Computed values

Q: What does TASK give for 3R-Lu2CCl2 (external pressure of 1 GPa)?
A: The computed minimum direct energy gap is 1.862 eV.

Task: estimate the PET-OMat-S (machine-learned potential) result for Sc3NiZn2 (space group P4/mmm).
Answer: wavenumber of the lowest-lying optical phonon at the Brillouin zone centre (negative if imaginary) 95.35 cm-1

Task: estimate the DFT (PBEsol) result for In2CuTiS4 (space group Amm2) (at the lattice parameters of In2CuMnS4).
Answer: mean distance to the closest neighbouring atom 2.395 Å and average distance from the Ti site to its 4 nearest neighbors 2.314 Å

As measured, unstrained SiO2 (P42/mnm) has an optical gap of 8.75 eV (single crystal, 290 K, optical absorption threshold).
Task: estimate the HSE06 hybrid DFT result for silica (space group P1) (+2% uniaxial deformation along [100]).
Answer: computed minimum direct energy gap 7.533 eV, strain energy 2.350 meV per atom and uniaxial stress (tension positive) 2.405 GPa

Task: estimate the r2SCAN meta-GGA result for cadmium metaborate (space group I4/m) (-3.6% strain along the [001] axis, no transverse cell relaxation).
Answer: CBM effective mass 0.59 m0

Task: estimate the SCAN+rVV10 result for Fe5Pt3 (space group I4/mmm) (at the lattice parameters of Fe5Co3).
Answer: magnetization M 1.97 μB/atom

Task: estimate the r2SCANh result for Zr2TiPtS8 (space group P2/m) (+3.6% uniaxial strain along [010], other dimensions held).
Answer: computed band-gap energy 1.11 eV

Task: estimate the WC result for InGa3P2Sb2 (space group Cmm2) (P1 order) (remark: doubtful: it includes the strain energy of another functional's geometry).
Answer: energy relative to the Cmm2 ordering 0.004 meV per atom

Task: estimate the MN12-SX result for LaInGa (space group P63/mmc).
Answer: computed band-gap energy 0.00 eV

Q: What does HSE06 hybrid DFT give for BaNiO2 (space group P3121) (120° spin structure)?
A: The computed band-gap energy is 2.72 eV.

Task: estimate the PBEsol+DMFT result for Nb3In (space group P63/mmc).
Answer: largest long-lived d-shell local moment in the paramagnetic state 0.183 μB, largest instantaneous d-shell magnetic moment 1.745 μB and quasiparticle mass renormalisation 1.141

Q: What does PET-OMat-S (machine-learned potential) give for Zr4IrPdP2 (space group Pm)?
A: The bulk modulus K is 145 GPa.

Task: estimate the HSE06 hybrid DFT result for InAl2BN4 (space group P2/m).
Answer: computed band-gap energy 2.19 eV

Task: estimate the HISS result for LiIrSi2O6 (space group R3).
Answer: computed band-gap energy 5.94 eV

Q: What does CHGNet 0.3.0 (machine-learned potential) give for NiPd4In (space group Cmmm)?
A: The average volume per atom is 15.6 Å^3/atom.

Q: What does SOGGA give for hexagonal close-packed argon (remark: doubtful)?
A: The hole conductivity effective mass (directional harmonic mean) is 3.754 m0.

Q: What does DFT (PBEsol) give for Ba2SnP2 (space group Immm)?
A: The average volume per atom is 27.5 Å^3/atom.

Q: What does HSE06 hybrid DFT give for Ta3Cr5 (space group Cmmm) (+3% uniaxial strain along [010])?
A: The computed band-gap energy is 0.00 eV.

Task: estimate the r2SCAN meta-GGA result for V5Rh6Ni (space group Immm) (-1% uniaxial deformation along [100]).
Answer: a-axis lattice constant 3.817 Å, unit-cell edge length b 7.181 Å, cell parameter along the c axis 11.49 Å, mass density 9.812 g/cc, mean distance to the closest neighbouring atom 2.578 Å and shortest Ni–X distance (X in the first shell) 2.574 Å

Q: What does PET-MAD-S 1.6 (machine-learned potential) give for Ag12Ga3Au (space group Fmm2)?
A: The average volume per atom is 17.0 Å^3/atom.

Q: What does HSE06 hybrid DFT give for Al3BAs3Sb (space group Amm2) (-1% uniaxial deformation along [001])?
A: The a-axis lattice constant is 3.938 Å, the unit-cell edge length b is 7.904 Å, the cell parameter along the c axis is 11.14 Å, the mass density is 4.196 g/cc, the mean distance to the closest neighbouring atom is 2.297 Å and the shortest Sb–X distance (X in the first shell) is 2.358 Å.

Experimentally, LaAsO4 (I41/a) has a = 5.169 Å (X-ray diffraction).
Task: estimate the DFT (PBEsol) result for lanthanum arsenate (space group I41/a).
Answer: mass density 5.857 g/cc, mean distance to the closest neighbouring atom 1.836 Å, a-axis lattice constant 5.173 Å, cell parameter along the c axis 11.78 Å and average distance from the La site to its 8 nearest neighbors 2.501 Å

Q: What does DFT (PBEsol) give for Sc4CSeS (space group Imma)?
A: The mass density is 3.768 g/cc, the mean distance to the closest neighbouring atom is 2.366 Å, the a-axis lattice constant is 7.086 Å, the unit-cell edge length b is 10.23 Å, the cell parameter along the c axis is 7.367 Å and the mean radius of the first coordination shell around the scandium site is 2.486 Å.

Task: estimate the DFT (PBEsol) result for ScPt2Ge (space group Cmcm).
Answer: formation energy from the elements -1.01 eV per atom

Q: What does DFT-LDA give for Y3CuO (space group P4/mbm) (remark: without LO-TO splitting)?
A: The ω_max(Γ) is 414 cm-1.

Task: estimate the mBEEF result for MnAgCuAl (space group F-43m) (+1% biaxial strain in the (001) plane).
Answer: magnetization M 0.99 μB/atom

Q: What does HSE06 hybrid DFT give for NiAgSn6 (space group P3) (remark: doubtful: it includes the strain energy of another functional's geometry)?
A: The formation energy from the elements is 0.08 eV per atom.

Task: estimate the TASK result for CH2ClI (space group Pna21) (external pressure of 4 GPa).
Answer: hole conductivity effective mass (directional harmonic mean) 1.425 m0

Q: What does HISS give for La3Tl (space group Pm-3m)?
A: The electronic density of states near the Fermi level (within about 0.2 eV) is 1.102 states/eV per atom and the average Fermi velocity is 3.488 10⁵ m/s.

Task: estimate the r2SCAN meta-GGA result for CoNiGe2Si2 (space group R3m) (+2% (0001) biaxial strain).
Answer: average volume per atom 14.1 Å^3/atom

Task: estimate the DFT (PBEsol) result for Y3Si2C2 (space group I4/mmm) (at the lattice parameters of U3Si2C2).
Answer: electronic density of states near the Fermi level (within about 0.2 eV) 0.514 states/eV per atom

Q: What does DFT (PBEsol) give for BiSbOS2 (space group Cmc21)?
A: The formation energy from the elements is -0.65 eV per atom.